Mo4 N6 W1 Zr1 [P3m1], [1-100] axis strained uniaxially by +2.4% / PET-MAD-S 1.6 (machine-learned potential) / volume per atom 10 Å³/atom
Al1 Ga1 O3 [Imma] / PBEsol / volume per atom 9 Å³/atom
SrPdF4 [I4/mcm] / revPBE / volume per atom 16 Å³/atom
As1 Ca3 F3 [Pm-3m] / LDA / volume per atom 21 Å³/atom
B2 Co3 Zr1 [R-3m] / PBE / volume per atom 10 Å³/atom [measured: B2 Co3 Zr1 (P6/mmm): volume = 10.39 Å³/atom (diffraction)]
Ca2 O6 Ti1 Zr1 [P4/mmm] / PBEsol / volume per atom 13 Å³/atom
beta-BiI [C2/m] / PET-OMat-S+D3(BJ) (machine-learned potential) / volume per atom 39 Å³/atom [measured: volume = 39.78 Å³/atom (diffraction)]
GeSi7 [Amm2], at 3 GPa / PBEsol / volume per atom 20 Å³/atom
O4 Sc1 Ta1 [P-4m2] / PBE / volume per atom 11 Å³/atom
Al4 Ge3 Si1 Y4 [Amm2], +3% biaxial strain parallel to (001) / PET-MAD-S 1.6 (machine-learned potential) / volume per atom 21 Å³/atom
Ba1 Hf2 O6 Sr1 [P4/mmm] / PBE / volume per atom 15 Å³/atom
SnGe3SSe3 [Pmm2], at 2 GPa / PET-OMat-S (machine-learned potential) / volume per atom 23 Å³/atom
Ti [Im-3m] / optB86b-vdW / volume per atom 17 Å³/atom [measured: volume = 17.68 Å³/atom (298 K, diffraction)]
C1 Hf1 N1 Ti1 [I-4m2] / SevenNet-0 (machine-learned potential) / volume per atom 11 Å³/atom
tetragonal PdO [P4_2/mmc] / MACE-MPA-0 (machine-learned potential) / volume per atom 13 Å³/atom [measured: volume = 12.23 Å³/atom (diffraction)]
Ge1 O8 Si3 [C2/m] / AM05 / volume per atom 8 Å³/atom
Hg1 Mg1 S4 Zn2 [P3m1], ordered, space group P3m1, 20% unlike pairs / PBE / volume per atom 22 Å³/atom
Fe1 Ni3 Pd3 Pt1 [P-4m2] / EAM (force field) / volume per atom 13 Å³/atom
Au3Ag3Sn2 [P4mm], at 10 GPa / PBE / volume per atom 18 Å³/atom
Au2 Cd1 Se4 Si1 [I-4] / PBEsol / volume per atom 25 Å³/atom
Ba1 Hf1 O7 Ti2 [Imma] / r2SCAN / volume per atom 12 Å³/atom
Ge2 O6 Ti1 Zr1 [I4mm] / SevenNet-l3i5 (machine-learned potential) / volume per atom 14 Å³/atom
Ag1 Cu1 In2 Se4 [Aem2] / PBEsol / volume per atom 26 Å³/atom
RuCoNi2Si8 [Cmmm], at 8 GPa / PBE / volume per atom 13 Å³/atom